First-principles data

According to HSE06+D3, ZnAlAsSe (space group R3m) has a formation energy of -0.69 eV per atom.

At the r2SCAN+rVV10 level, Tl2Nb3Cl9 (space group C2/m) shows a bulk modulus B_0 of 22 GPa.

At the DFT (r2SCAN) level, a KMg2Al3Si2O10F2(001) slab (space group C2) (remark: may be polar) shows a surface energy of 1.07 J m⁻².

According to DFT (r2SCAN), ZrTa3C4 (space group Cmmm) has a modulus of rigidity of 222 GPa and an E-modulus of 538 GPa.

Experiment gives GeO2 (P42/mnm) a thermal conductivity of 52.9 W/(m K) (film, 1100 nm, along c, 300 K, time-domain thermoreflectance). At the Boltzmann equation in r2SCAN level, rutile germanium oxide (space group P42/mnm) shows an off-diagonal share of the lattice thermal conductivity at 300 K from r2SCAN Boltzmann transport of 1.00 %, a κ_L anisotropy (max/min) at 300 K from the r²SCAN phonon BTE of 1.60, a worst-direction phonon thermal conductivity k_ph at 300 K (Boltzmann transport, r2SCAN) of 39.02 W/mK, a mean relative phonon linewidth at 300 K (r2SCAN) of 0.9 % and a mean phonon thermal conductivity at 300 K calculated with the r2SCAN functional of 46.78 W/mK.

According to DFT (r2SCAN), YAlN2 (space group Pmc21) has a magnetic moment of 0.00 μB/atom.

According to hybrid DFT (HSE06), Sr6SnO8 (space group Fm-3m) has a formation energy of -2.59 eV per atom.

According to DFT (r2SCAN), a La3ScO6(21-34) slab (space group R-3) has an ionization potential (IP) of 4.29 eV.

At the HSE06+D3 level, BaSeO4 (space group Pnma) shows a computed VBM–CBM gap of 6.39 eV.

At the DFT (r2SCAN) level, a Ba2NdAlO5(201) slab (space group P21) shows a surface energy of 0.81 J m⁻².

According to HSE06+D3, HfGeO3 (space group R-3) has a computed VBM–CBM gap of 3.25 eV.

In experiments on ZnS0.2Se0.8 (P63mc), the band gap is 2.84 eV (nanostructure, UV-vis absorption edge). According to hybrid DFT (HSE06), Zn5Se4S (space group I-4) has a computed lowest direct bandgap of 2.50 eV, a ρ of 4.99 g cm⁻³ and a signed distance to the hull of all other phases (positive above) of 5 meV atom⁻¹.

At the hybrid DFT (HSE06) level, CdSnGeSbP (space group P1) (remark: without spin-orbit coupling) shows a computed VBM–CBM gap of 0.10 eV.

According to DFT (r2SCAN), CoPtAl (space group Cmcm) has a maximum local moment m_max of 1.76 μB, a net magnetization of 0.00 T, a Fermi-level spin polarization magnitude of 0.00 % and an energy by which FM order is favored over the best competing order of -68 meV per magnetic atom.

At the PBEsol, on the structure from r2SCAN, of the electrons alone, at long wavelengths level, GdAgTe2 (space group P-421m) shows an optical birefringence of 0.150 and an index of refraction of 3.531.

At the r2SCAN+rVV10 level, Sr2P2Se6 (space group P21/c) shows a modulus of rigidity of 16 GPa and an E-modulus of 42 GPa.

At the a fit to the RPA's screening (on r2SCAN's bands) level, MgCd2ZnSe4 (space group I-4) shows an inverse screening radius of 1.18 Å⁻¹.

At the DFT (r2SCAN) level, TlDy3Te2 (space group C2/m) shows a formation energy of -1.23 eV per atom.

At the DFT (PBEsol) level, ScHf2NbCo8 (space group R3m) shows a ρ of 10.53 g cm⁻³, a signed distance to the hull of all other phases (positive above) of 10 meV atom⁻¹ and a DOS at the Fermi level of 1.30 per eV per atom.

At the DFT (r2SCAN) level, Ag5InSn (space group P21/m) shows a mean atomic volume of 18.9 Å³ per atom.

According to DFT (r2SCAN), double perovskite barium lutetium tantalate has a formation energy of -3.49 eV per atom.

According to DFT (r2SCAN), the (111) surface of SrLa2O4 (space group Cmce) (remark: perhaps lowered by a distortion) has a surface energy of 0.60 J m⁻².

At the r2SCAN+rVV10 level, a Sc3Se2S2(001) slab (space group C2/m) shows a surface energy of 0.66 J m⁻².

According to DFT (r2SCAN), LiCeTiO4 (space group P4/nmm) has a ρ of 5.08 g cm⁻³, a signed distance to the hull of all other phases (positive above) of 29 meV atom⁻¹, a cohesive energy (E_coh) of 6.37 eV per atom and a DOS at the Fermi level of 0.25 per eV per atom.